First-principles data

NiCu2Zn (#123), +3% [001] uniaxial strain by PBE (remark: without LO-TO splitting) => highest optical phonon frequency at Γ 244 1/cm
LaTi2TaO8 (#119) by PBE (remark: without LO-TO splitting) => highest optical phonon frequency at Γ 838 1/cm
cubic perovskite SrTiO3, at 12 GPa by PBE (remark: without LO-TO splitting) => highest optical phonon frequency at Γ 577 1/cm [measured: SrTiO3 (cubic perovskite, Pm-3m) at ambient pressure: highest zone-centre phonon = 546 cm⁻¹ (earlier experimental reports)]
In5P3Bi2 (#119) by SevenNet-0 (machine-learned potential) (remark: doubtful: it relaxed to a cell whose proportions differ from the given one's by over 8%; without LO-TO splitting) => highest optical phonon frequency at Γ 287 1/cm
ordered GeS0.5Se0.5, isolated sheet by PBEsol (remark: without LO-TO splitting) => highest optical phonon frequency at Γ 318 1/cm
GeSi5 (#119) by PBEsol (remark: without LO-TO splitting) => highest optical phonon frequency at Γ 495 1/cm
ordered Ge0.75Si0.25 (#115), +0.75% [100] uniaxial strain by PET-OMat-S (machine-learned potential) (remark: without LO-TO splitting) => highest optical phonon frequency at Γ 381 1/cm
CoAg2Al3 (#156) by EAM (force field) (remark: doubtful: it relaxed to a cell whose proportions differ from the given one's by over 8%; without LO-TO splitting) => highest optical phonon frequency at Γ 300 1/cm